[DFT (r2SCAN)] cubic PbPdTi in F-43m, No. 216, temperature: 300: phonon thermal conductivity along the c axis at 300 K from r2SCAN Boltzmann transport calculations = 9.07 W/mK
[DFT (r2SCAN)] cubic TaK2SbO6 in Fm-3m, No. 225, temperature: 300: phonon thermal conductivity along the c axis at 300 K from r2SCAN Boltzmann transport calculations = 18.95 W/mK
[r²SCAN+rVV10] MgPo in P63/mmc, temperature: 300: phonon thermal conductivity along the c axis at 300 K from r2SCAN Boltzmann transport calculations = 1.79 W/mK
[DFT (r2SCAN)] tetragonal MgBi2O6 in P4_2/mnm, No. 136, temperature: 300, grain: 50: phonon thermal conductivity along the c axis at 300 K from r2SCAN Boltzmann transport calculations = 13.46 W/mK, fraction of bulk lattice thermal conductivity retained at a grain size of 50 nm at 300 K (r2SCAN) = 43 %
[r²SCAN+D4] hexagonal HfCl2 in P6_3/mmc, No. 194, temperature: 300: phonon thermal conductivity along the c axis at 300 K from r2SCAN Boltzmann transport calculations = 0.91 W/mK, increase in lattice thermal conductivity on isotopic purification at 300 K (dispersion-corrected r2SCAN) = 9.4 %
[r²SCAN+rVV10] tetragonal SnZnSb2 in I-42d, No. 122, temperature: 300: phonon thermal conductivity along the c axis at 300 K from r2SCAN Boltzmann transport calculations = 11.99 W/mK; vs experimental value: thermal conductivity 4.1 W/(m K) (polycrystal, 85% dense, 295 K, less the electrons' part, laser flash)
[DFT (r2SCAN)] cubic CdSe in Pm-3n, No. 223, temperature: 300: phonon thermal conductivity along the c axis at 300 K from r2SCAN Boltzmann transport calculations = 1.71 W/mK; vs experimental value: CdSe (hexagonal, point group 6mm, P63mc): thermal conductivity 6.9 W/(m K) (single crystal, along c, 293 K)
[r²SCAN+rVV10] tetragonal MgSb2 in I4_122, No. 98, temperature: 300: phonon thermal conductivity along the c axis at 300 K from r2SCAN Boltzmann transport calculations = 4.25 W/mK
[DFT (r2SCAN)] triclinic Hf2YbSmSi8C3N11 in P1, No. 1, temperature: 300: phonon thermal conductivity along the c axis at 300 K from r2SCAN Boltzmann transport calculations = 1.86 W/mK
[r²SCAN+rVV10] tetragonal Al2TeSe4 in I4/m, No. 87, temperature: 300: phonon thermal conductivity along the c axis at 300 K from r2SCAN Boltzmann transport calculations = 6.47 W/mK
[DFT (r2SCAN)] Cs5GeAs3 in Pnma, temperature: 300: phonon thermal conductivity along the c axis at 300 K from r2SCAN Boltzmann transport calculations = 0.19 W/mK
[r²SCAN+rVV10] cubic SnIrTa in F-43m, No. 216, temperature: 300: phonon thermal conductivity along the c axis at 300 K from r2SCAN Boltzmann transport calculations = 22.89 W/mK
[DFT (r2SCAN)] cubic spinel Zn2GeO4, temperature: 300: phonon thermal conductivity along the c axis at 300 K from r2SCAN Boltzmann transport calculations = 11.00 W/mK
[DFT (r2SCAN)] SmS2 in C2/m, temperature: 300: phonon thermal conductivity along the c axis at 300 K from r2SCAN Boltzmann transport calculations = 6.81 W/mK, lattice thermal conductivity enhancement on isotopic purification at 300 K (r2SCAN) = 2.9 %
[r²SCAN+rVV10] tetragonal PdBe3Te4 in P-4m2, No. 115, temperature: 300: phonon thermal conductivity along the c axis at 300 K from r2SCAN Boltzmann transport calculations = 6.31 W/mK
[DFT (r2SCAN)] half-Heusler SnPtTi, temperature: 300: phonon thermal conductivity along the c axis at 300 K from r2SCAN Boltzmann transport calculations = 18.92 W/mK, lattice thermal conductivity enhancement on isotopic purification at 300 K (r2SCAN) = 2.7 %
[DFT (r2SCAN)] monoclinic Ti2KCs5O7 in P2_1, No. 4, temperature: 300: phonon thermal conductivity along the c axis at 300 K from r2SCAN Boltzmann transport calculations = 0.44 W/mK
[DFT (r2SCAN)] monoclinic SnCs5P3 in P2_1/c, No. 14, temperature: 300: phonon thermal conductivity along the c axis at 300 K from r2SCAN Boltzmann transport calculations = 0.22 W/mK
[DFT (r2SCAN)] LuCuO2 in R-3m, temperature: 300: phonon thermal conductivity along the c axis at 300 K from r2SCAN Boltzmann transport calculations = 22.08 W/mK
[r²SCAN+rVV10] orthorhombic HfCuTlSe3 in Cmcm, No. 63, temperature: 300: phonon thermal conductivity along the c axis at 300 K from r2SCAN Boltzmann transport calculations = 1.24 W/mK
[r²SCAN+rVV10] rhombohedral In5Tl6AuCs8 in R-3c, No. 167, temperature: 300: phonon thermal conductivity along the c axis at 300 K from r2SCAN Boltzmann transport calculations = 0.21 W/mK
[DFT (r2SCAN)] orthorhombic Sn3TiO8 in Cmmm, No. 65, temperature: 300: phonon thermal conductivity along the c axis at 300 K from r2SCAN Boltzmann transport calculations = 26.94 W/mK
[r²SCAN+rVV10] Ba2CaBi2 in Cmc21, temperature: 300: phonon thermal conductivity along the c axis at 300 K from r2SCAN Boltzmann transport calculations = 0.99 W/mK
[DFT (r2SCAN)] Be2SiO4 in R-3, temperature: 300, grain: 20: phonon thermal conductivity along the c axis at 300 K from r2SCAN Boltzmann transport calculations = 85.05 W/mK
[r²SCAN+rVV10] orthorhombic CdTe2 in Pbca, No. 61, temperature: 300: phonon thermal conductivity along the c axis at 300 K from r2SCAN Boltzmann transport calculations = 0.47 W/mK
[DFT (r2SCAN)] monoclinic Al4SiO8 in C2/m, No. 12, temperature: 300: phonon thermal conductivity along the c axis at 300 K from r2SCAN Boltzmann transport calculations = 22.54 W/mK
[r²SCAN+rVV10] Si2TeS in P1, temperature: 300: phonon thermal conductivity along the c axis at 300 K from r2SCAN Boltzmann transport calculations = 1.90 W/mK
[r²SCAN+rVV10] trigonal WSeS in P-3m1, No. 164, temperature: 300: phonon thermal conductivity along the c axis at 300 K from r2SCAN Boltzmann transport calculations = 1.09 W/mK
[DFT (r2SCAN)] triclinic Nb3CuO8 in P1, No. 1, temperature: 300: phonon thermal conductivity along the c axis at 300 K from r2SCAN Boltzmann transport calculations = 1.61 W/mK
[DFT (r2SCAN)] andalusite (Al2SiO5), temperature: 300: phonon thermal conductivity along the c axis at 300 K from r2SCAN Boltzmann transport calculations = 14.97 W/mK; vs experimental value: thermal conductivity 7.57 W/(m K) (andalusite, 298 K, natural)
[r²SCAN+rVV10] monoclinic Al3MgSiN5 in P2_1, No. 4, temperature: 300: phonon thermal conductivity along the c axis at 300 K from r2SCAN Boltzmann transport calculations = 104.28 W/mK
[DFT (r2SCAN)] monoclinic Ca2Te7O16 in C2, No. 5, temperature: 300: phonon thermal conductivity along the c axis at 300 K from r2SCAN Boltzmann transport calculations = 0.80 W/mK